Calculated properties

BaSn₂Te₃ (#164); PBE0; calculated smallest direct gap: 1.364 eV
AgAu2AsS4 (Pmn21); HSE; calculated smallest direct gap: 1.894 eV
BeHgZn₂Se₄ (#160), uniaxial strain ∥ [0001]: +1%; HSE; calculated smallest direct gap: 1.265 eV
CsBrF₂ (#166); vdW-DF-cx; calculated smallest direct gap: 2.993 eV
In3GaP4 (Amm2), +2.25% biaxial strain in the (001) plane; GW (G0W0 from PBE); calculated smallest direct gap: 0.898 eV; vs experimental value: In0.75Ga0.25P (P63mc): band gap 1.6 eV (nanostructure, 10 K, photoluminescence assigned to band-to-band emission)
Li5PO (P4/mmm); HSE12; calculated smallest direct gap: 2.431 eV; hole mass (harmonic mean over directions): 0.369 m_e
stannite-type CuMn2InSe4 (I-42m), +0.5% uniaxial strain along [110]; HSE; calculated smallest direct gap: 1.886 eV; hole mass (harmonic mean over directions): 0.545 m_e; largest spin moment on one atom: 4.513 μB; energy relative to the unstrained cell: 0.110 meV/atom; uniaxial stress, positive in tension: 0.263 GPa
CdIn₂SiO₆ (#146), uniaxial strain ∥ [0001]: +4.5%; evGW0@r2SCAN; calculated smallest direct gap: 2.777 eV
C₁₂Cl₈AuN₅O₃ (#5); CAM-B3LYP; calculated smallest direct gap: 5.554 eV
C2Cl16Si6 (P-1), at 4.5 GPa; HSE06+D3; calculated smallest direct gap: 5.821 eV
C₁₇H₂₂B₁₀ (#2), under 0.5 GPa; DFT-LDA; calculated smallest direct gap: 2.071 eV
thoreaulite (Ta₂SnO₆); rVV10; calculated smallest direct gap: 2.328 eV
Rb2KAg3Sb2 (R-3m), +2% biaxial strain in the (10-10) plane, other dimensions held; HSE; calculated smallest direct gap: 1.905 eV
Zn₂Al₂S₂Se₃ (#164); r2SCAN+D3(BJ); calculated smallest direct gap: 1.236 eV
SrCaPd₂O₆ (#38), uniaxial strain ∥ [010]: -2.4%, transverse dimensions constant; LAK; calculated smallest direct gap: 1.069 eV
HfSiO₄ (#216), uniaxial strain ∥ [110]: -1.2%; DD-RSH-CAM; calculated smallest direct gap: 9.492 eV
Li2YScS4 (P2/m), on the lattice of Li2YScSe4; PBE0; calculated smallest direct gap: 3.732 eV
K₂PdCd₂Cl₈ (#12); r2SCANh; calculated smallest direct gap: 3.013 eV
Be₂Zn₂STe₃ (#25), under 1.5 GPa; HSE; calculated smallest direct gap: 2.354 eV; median energy of the optical transitions: 6.216 eV
NiPdSn₂S₆ (#8), same cell size and shape as PdPtSn₂S₆; rev-vdW-DF2; calculated smallest direct gap: 0.926 eV
Hg₂Zn₃Se₅ (#160); HSE; calculated smallest direct gap: 0.698 eV
C₁₃H₁₂N₂O₂ (#2), under 3 GPa; HSE06+D3(BJ); calculated smallest direct gap: 3.446 eV
cubic Hf₃N₄; QSGW; calculated smallest direct gap: 2.057 eV; vs experimental value: band gap 1.8 eV (cubic (c-Hf3N4))
CaSn₂Zn₃O₆ (#99); HSE06+D3(BJ) (remark: doubtful); calculated smallest direct gap: 1.857 eV
BeCu₂GeS₄ (#82); GW (G0W0 from r2SCAN); calculated smallest direct gap: 2.128 eV; median energy of the optical transitions: 6.328 eV
HfSi2O6 (C222); mBJ; calculated smallest direct gap: 7.917 eV
C₈H₆N₂O₂Te₄ (#2), +3% biaxial strain in (010), no Poisson relaxation; r2SCAN+D3(BJ)+SOC (remark: doubtful: the gap is so narrow that the bands may be crossed or inverted); calculated smallest direct gap: 0.287 eV
B₃N₂As (#155), (0001) in-plane biaxial strain of -1.5%; HSE; calculated smallest direct gap: 2.416 eV
Na₂Rb₂TeSe (#74); vdW-DF; calculated smallest direct gap: 2.132 eV
rock salt RbF, uniaxial strain ∥ [001]: +2%, transverse dimensions constant; WC; calculated smallest direct gap: 5.752 eV; vs experimental value: unstrained RbF (NaCl structure, Fm-3m): band gap 10.3 eV
Ga4Al3InAs6Sb2 (Cm), +2.4% uniaxial strain along [100]; DFT-LDA (remark: doubtful: the gap is so narrow that the bands may be crossed or inverted); calculated smallest direct gap: 0.151 eV
KBrF₆ (#166); HSE; calculated smallest direct gap: 5.286 eV